DFT (LDA) gives rock-salt AlAs a D_calc of 4.752 g cm⁻³, an average nearest-neighbor distance ⟨dNN⟩ of 2.611 Å, a unit-cell parameter a of 5.222 Å and a minimum Al–neighbor distance d_min of 2.611 Å. Experimentally, AlAs (zincblende, F-43m) has a density of 3.7 g/cm³ (298 K).
PBE+D3(BJ) gives InAgF2Cl2 [P4mm] (at 1 GPa) a cell volume per atom of 17.5 A^3/atom.
SevenNet-0 (machine-learned potential) gives ordered Mg0.125Zn0.875O [P3m1] an E_form of -1.62 eV per atom.
DFT-PBE predicts that PbTiO3 [I4/mcm] (at 16 GPa) has a unit-cell parameter a of 5.456 Å, a cell length c of 7.764 Å, a D_calc of 8.711 g cm⁻³, an average nearest-neighbor distance ⟨dNN⟩ of 2.074 Å, a min. O–1NN distance of 1.936 Å and a longest O–neighbour distance in the first coordination sphere of 1.941 Å. Experiment gives PbTiO3 (perovskite, P4mm) at ambient pressure a density of 8.014 g/cm³ (from unit-cell volume).
DFT-r2SCAN gives B2NP [R3m] (+2% biaxial strain in the (0001) plane) a cell volume per atom of 9.1 A^3/atom.
DFT-PBE gives β-Zr (at 1 GPa) a cell volume per atom of 22.6 A^3/atom. When Zr (Im-3m) at ambient pressure is measured, the volume is 23.72 Å³/atom (diffraction).
PBE+U gives CaMnP2O7 [P-1] a net magnetic moment μ of 0.46 μ_B/atom.
DFT-r2SCAN predicts that CoAl4O7 [C2/c] has a largest local magnetic moment (spin contribution) of 2.710 μB.
DFT-r2SCAN gives PtNi2Al3 [Fmm2] a unit-cell parameter a of 4.739 Å, a b lattice parameter of 8.277 Å, a cell length c of 8.165 Å, a D_calc of 8.160 g cm⁻³, an average nearest-neighbor distance ⟨dNN⟩ of 2.416 Å and a min. Al–1NN distance of 2.419 Å.
DFT-PBEsol gives a two-dimensional (2D) nanosheet of NaC12 (remark: doubtful: differences from other cells or methods may come from unequal k-meshes, smearings or other settings; without LO-TO splitting) a top zone-centre optical mode of 1550 1/cm.
PET-OMAD-S (machine-learned potential) predicts that InAlS3 [P63/mmc] has a C44 of 43.11 GPa, a polycrystalline Poisson's ratio ν (Hill average) of 0.337, a longitudinal sound velocity vl (polycrystalline) of 5.632 km s⁻¹, a transverse wave speed cT in a polycrystalline solid of 2.796 km s⁻¹ and a Debye temperature ΘD from the average sound velocity of 341.7 K.
DFT-r2SCAN predicts that MnAuSb [F-43m] (remark: not the ground state) has a cell volume per atom of 22.2 A^3/atom. Measurements on it find a volume of 21.58 Å³/atom (diffraction).